| Compound | Symmetry | Case | Theory | Remark | Result | observed |
|---|---|---|---|---|---|---|
| rhombohedral Rh₃Te₈ | R3̄ | -0.75% uniaxial strain along [1-100] | GGA-PBEsol | - | theoretical E_gap 0.00 eV | - |
| 4H-SiC | - | +2.4% uniaxial strain along [1-100], other dimensions held | Vashishta (force field) | - | elastic strain energy 7.106 meV/atom; axial stress under uniaxial loading (tensile positive) 8.886 GPa | - |
| Zn2InAl3O8 | Cm | -3% biaxial strain in the (100) plane | GGA-PBE | - | conduction-band effective mass 0.30 m_e | - |
| monoclinic Mo₂Re₂ZnAl | Cm | +3.6% biaxial strain in the (100) plane | PET-OMAD-S (machine-learned potential) | - | elastic strain energy 27.34 meV/atom; average in-plane stress (tensile positive) 8.354 GPa | - |
| beta-GaS | - | +3% biaxial strain in the (0001) plane, other dimensions held | HSE06@PBE | - | theoretical smallest direct gap 1.871 eV | unstrained GaS (P63/mmc): smallest direct gap 2.92 eV (modulated reflectance at room temperature) |
| 4H-Ge | P63/mmc | -4.5% biaxial strain in the (0001) plane, other dimensions held | rSCAN | - | theoretical E_gap 0.23 eV | - |
| SrAl2PbO6 | P4/mmm | - | revPBE | doubtful: the average over energy may be far from the value at the Fermi level itself, and can even change the other way | DOS within ~0.2 eV of EF 0.665 states/eV per atom | - |
| orthorhombic Cd₂HgSTe₂ | Imm2 | +0.8% uniaxial strain along [001] | r2SCAN meta-GGA | - | elastic strain energy 0.113 meV/atom; axial stress under uniaxial loading (tensile positive) 0.209 GPa | - |
| cubic SnSe₂O₆ | Pa3̄ | +1.5% uniaxial strain along [001] | HSE06@PBE | - | theoretical smallest direct gap 4.707 eV | - |
| rhombohedral ordered NiGe₀.₂₅Si₀.₇₅ | R3 | - | r2SCAN meta-GGA | - | DOS within ~0.2 eV of EF 0.308 states/eV per atom | - |
| rhombohedral LaAlGa₂O₆ | R3 | - | DFT-LDA | - | conduction-band effective mass 0.33 m_e | - |
| ZnSe | - | on the lattice of ZnS | r²SCAN+D3(BJ) | - | theoretical E_gap 2.67 eV | unstrained ZnSe (phase not stated): band gap 2.7 eV (300 K, direct; zincblende and wurtzite not distinguished) |